Computed values

Formula & Symmetry & System & Theory & Remark & Result & experiment \\
\hline
rhombohedral Ba2LaRuO6 & #148 & - & HSE06 & not the ground state & largest atomic spin magnetic moment 1.886 μ_B & Ba2LaRuO6 (P-1): ordered moment = 1.96 μB (powder, for Ru, neutron diffraction) \\
rhombohedral In2Al3P4Sb & #160 & +2% biaxial (11-20) strain at constant perpendicular cell length & r²SCAN & - & min. optical phonon freq. at Γ (imag. as negative) 44.50 cm⁻¹ & - \\
LiAlS2 & I-42d & - & AM05 & - & computed band gap 3.5 eV & - \\
orthorhombic Pb2CGe & #42 & - & PBEsol & without LO-TO splitting & highest Γ-point phonon frequency 690 cm⁻¹ & - \\
sphalerite (zinc sulfide) & - & - & SevenNet-l3i5 (machine-learned potential) & - & volume 20 Å^3/atom & volume = 19.84 Å³/atom (diffraction) \\
tetragonal K3Cd2Cl7 & #139 & in the Rb3Cd2Cl7 lattice & PBEsol & - & min. optical phonon freq. at Γ (imag. as negative) -31.92 cm⁻¹ & - \\
orthorhombic Ga3AlNAs3 & #25 & in the Ga3AlNP3 lattice & r²SCAN & without LO-TO splitting & highest Γ-point phonon frequency 491 cm⁻¹ & - \\
tetragonal ZrTiPd & #107 & - & r²SCAN & - & computed band gap 0.0 eV & - \\